Simulation summary

We ran PBE on PtFe (Pm-3m) (remark: not the ground state) and found that its magnetic moment is 1.73 μB per atom. When PtFe (P4/mmm) is measured, the saturation moment per atom is 1.7 μB (magnetization).
When ordered Hf0.25Zr0.5Ti0.25Si2 (Cm) is calculated with PBE, the volume is 16.1 Å³ per atom.
We ran SevenNet-0 (machine-learned potential) on CTiW (P3m1) (+2% biaxial strain in the (10-10) plane, other dimensions held) and found that its energy relative to the unstrained cell is 17.00 meV/atom and its mean in-plane stress, positive in tension is 10.22 GPa.
We ran LDA on ordered InBr0.5I0.5 (Cm) (-2% biaxial strain in the (001) plane) and found that its electron effective mass is 0.15 electron masses.
When MoO6Te (P4/mbm) (at 20 GPa) is calculated with r2SCAN (remark: doubtful), the hole mass (harmonic mean over directions) is 1.987 m_e.
We ran r²SCAN+D3(BJ) on silver(I) nitrite (Imm2) (-1.2% uniaxial strain along [100]) and found that its hole mass (harmonic mean over directions) is 1.573 m_e, its energy relative to the unstrained cell is 0.135 meV/atom and its uniaxial stress, positive in tension is -0.287 GPa.
We ran PW91 on BaCu2O2 (I41/amd) and found that its hole mass (harmonic mean over directions) is 0.923 m_e.
We ran LAK on AgBaCoIn2 (I4mm) (remark: doubtful: it includes the strain energy of another functional's geometry) and found that its formation energy is 0.02 eV per atom.
When F9LuSc2 (Cmmm) is calculated with PET-MAD-S 1.6 (machine-learned potential), the lowest optical phonon at the zone centre (negative if imaginary) is 13.37 cm⁻¹.
When rutile titanium(IV) oxide (+4.5% shear strain between [001] and [100]) is calculated with rev-vdW-DF2, the hole mass (harmonic mean over directions) is 3.066 m_e, the energy relative to the unstrained cell is 7.698 meV/atom and the shear stress is 5.235 GPa. Experimentally, unstrained TiO2 (anatase, I41/amd) has a hole mass of 0.8 m_e.
We ran optB86b-vdW on CsCr2O6 (Fd-3m) (on the lattice of CsMo2O6) and found that its magnetic moment is 0.11 μB per atom.
We ran PBEsol on sodium bismuth disulfide (R-3m) (+3% uniaxial strain along [11-20]) and found that its volume is 23.8 Å³ per atom.
We ran LDA+SOC on a free-standing 2D crystal of TaTe4W (-1% biaxial strain in its plane) and found that its density of states within about 0.2 eV of the Fermi level is 0.628 states/eV per atom.
We ran GLLB-SC on a free-standing 2D crystal of ordered W0.5Mo0.5O3 (+1% biaxial strain in its plane) and found that its hole mass (harmonic mean over directions) is 1.398 m_e.
We ran PBE on Hg2Zn2S3Se (P3m1) (+2.4% biaxial strain in the (11-20) plane, other dimensions held) and found that its calculated band gap is 0.00 eV.
When O6Pb2ScTa (Amm2) (+1% uniaxial strain along [001], other dimensions held) is calculated with r²SCAN+rVV10, the calculated smallest direct gap is 3.328 eV.
When ordered W0.5Mo0.5S0.5Se1.5 (P3m1) is calculated with WC (remark: doubtful: it includes the strain energy of another functional's geometry), the formation energy is -0.71 eV per atom.
When manganese aluminum (Pm-3m) is calculated with PBE (remark: not the ground state), the magnetic moment is 0.00 μB per atom.
We ran rev-vdW-DF2 on HfTiGe2 (Amm2) and found that its density of states within about 0.2 eV of the Fermi level is 0.445 states/eV per atom and its mean Fermi velocity is 4.315 10⁵ m/s.
When BaLaNi2S6 (Fm-3m) is calculated with PBEsol, the density of states within about 0.2 eV of the Fermi level is 0.683 states/eV per atom.
When Pb3HfTi2O9 (Cmm2) is calculated with PBE+U, the hole mass (harmonic mean over directions) is 0.534 m_e.
When Fe3GeIr6Si2 (P-3m1) is calculated with MACE-MPA-0 (machine-learned potential), the formation energy is -0.14 eV per atom.
We ran r2SCAN on O2PbSeSn (I4mm) and found that its density of states within about 0.2 eV of the Fermi level is 0.376 states/eV per atom.
We ran PBEsol on cobalt diantimonide (Pnnm) and found that its formation energy is -0.22 eV per atom. In experiments on CoSb2 (P21/c), the formation enthalpy is -13 kcal/mol (single crystal, 298 K).
When TlPbCl2Br (Pmma) is calculated with PBEsol (remark: without LO-TO splitting), the highest zone-center phonon is 208 cm⁻¹.
When CoMn2NiSb2 (R3m) (+1.6% biaxial strain in the (11-20) plane) is calculated with PBE, the lattice constant a is 4.171 Å, the lattice constant c is 20.68 Å, the density is 7.646 g/cm³, the mean distance to the nearest neighbour is 2.533 Å, the shortest distance from Ni to its first shell of neighbours is 2.541 Å and the longest distance from Ni to its first shell of neighbours is 2.606 Å.
When BInNP (P-6m2) is calculated with HSE06@PBE, the calculated band gap is 1.34 eV.
We ran PBEsol on Ga3In2N6Y (P3m1) (+1.5% biaxial strain in the (0001) plane) and found that its lattice constant a is 3.444 Å, its lattice constant c is 16.41 Å, its density is 6.027 g/cm³, its mean distance to the nearest neighbour is 2.013 Å, its shortest distance from Y to its first shell of neighbours is 2.154 Å and its longest distance from Y to its first shell of neighbours is 2.292 Å.
We ran r2SCAN on rutile hafnium dioxide (P42/mnm) and found that its mean electronic relative permittivity is 4.368. As measured, HfO2 (phase not stated) has an electronic permittivity of 4 (from refractive index squared).
We ran PET-MAD-S 1.6 (machine-learned potential) on ordered Cd0.75Zn0.25Se0.25Te0.75 (R3m) and found that its shear modulus (Hill average) is 13.93 GPa, its Young's modulus (Hill average) is 37.58 GPa, its elastic constant C11 is 64.38 GPa, its elastic constant C12 is 30.20 GPa, its elastic constant C13 is 27.38 GPa and its elastic constant C33 is 75.10 GPa.
When Ag7Li (Fm-3m) is calculated with LDA, the lowest optical phonon at the zone centre (negative if imaginary) is 68.41 cm⁻¹.
When Sn (Pm-3m) is calculated with PBE (remark: doubtful), the density of states within about 0.2 eV of the Fermi level is 0.602 states/eV per atom.